{"formula": "Co₃Fe₄Ni₂Pt", "sg": "P4mm", "xc": "EAM (force field)", "volume [Å³ per atom]": 11.5}
{"formula": "BaCuLuS₃", "sg": "Cmcm", "xc": "PET-MAD-S 1.6+D3(BJ) (machine-learned potential)", "volume [Å³ per atom]": 21.9}
{"formula": "ordered Ta₀.₅Nb₂.₅S₄", "sg": "Pm", "xc": "PET-MAD-S 1.6 (machine-learned potential)", "volume [Å³ per atom]": 19.5}
{"formula": "C₃HfSi₂", "sg": "Imm2", "xc": "DFT (PBEsol)", "volume [Å³ per atom]": 12.0}
{"formula": "Al₅CoCuNiPt₂", "sg": "Amm2", "xc": "DFT (PBEsol)", "volume [Å³ per atom]": 13.0}
{"formula": "C₄NbZr₄", "sg": "I4/m", "xc": "DFT (PBEsol)", "volume [Å³ per atom]": 13.7}
{"formula": "AgGaMg₂S₂Se₂", "sg": "Fmm2", "xc": "r2SCAN+rVV10", "volume [Å³ per atom]": 23.4}
{"formula": "NbSi₂Ta₂", "sg": "P4/mbm", "xc": "PET-OMAD-S (machine-learned potential)", "volume [Å³ per atom]": 15.5}
{"formula": "C₂VW", "sg": "Imm2", "xc": "r2SCAN meta-GGA", "volume [Å³ per atom]": 9.9}
{"formula": "BiSbTa₁₀", "sg": "C2/m", "xc": "r2SCAN meta-GGA", "volume [Å³ per atom]": 18.7}
{"formula": "CoNiPtSi₃", "sg": "Pm", "xc": "r2SCAN meta-GGA", "volume [Å³ per atom]": 12.3}
{"formula": "CSi₄Sn₃", "sg": "Pmm2", "xc": "GFN1-xTB (tight binding)", "volume [Å³ per atom]": 21.4}
{"formula": "C₂GaSnZr₄", "sg": "P-6m2", "xc": "PET-OMAD-S (machine-learned potential)", "volume [Å³ per atom]": 17.1}
{"formula": "Ir₂Ti", "sg": "Cmmm", "xc": "PET-MAD-S 1.6 (machine-learned potential)", "volume [Å³ per atom]": 14.5}
{"formula": "CuMg₂Y₂", "sg": "Ibam", "xc": "r2SCAN meta-GGA", "volume [Å³ per atom]": 24.2}
{"formula": "AgInNi₂", "sg": "P-3m1", "xc": "r2SCAN meta-GGA", "volume [Å³ per atom]": 16.4}
{"formula": "Br₂Cl₄Rb₂Sn", "sg": "I4/mmm", "xc": "HSE06 hybrid DFT", "volume [Å³ per atom]": 32.5}
{"formula": "Co₃Ge₄Nb₄Pt", "sg": "Pm", "xc": "DFT (PBEsol)", "volume [Å³ per atom]": 14.2}
{"formula": "Bi₂La₃Te", "sg": "P-3m1", "xc": "DFT (PBEsol)", "volume [Å³ per atom]": 34.4}
{"formula": "Mg₃STe₂", "sg": "Imm2", "xc": "HSE06 hybrid DFT", "volume [Å³ per atom]": 29.5}
{"formula": "CuO₄W", "sg": "P2₁/c", "xc": "MACE-MPA-0 (machine-learned potential)", "remark": "not the ground state", "volume [Å³ per atom]": 11.5, "measured": "CuO4W (P-1): volume 11.10 Å³/atom (diffraction)"}
{"formula": "Sc4BiSbS2", "sg": "C2/c", "xc": "vdW-DF3-opt2", "volume [Å³ per atom]": 21.7}
{"formula": "Ag4TaVP2O12", "sg": "Cm", "xc": "PET-MAD-S 1.6 (machine-learned potential)", "volume [Å³ per atom]": 12.7}
{"formula": "Ru₂V₃", "sg": "P4/mmm", "xc": "DFT (PBEsol)", "volume [Å³ per atom]": 13.0}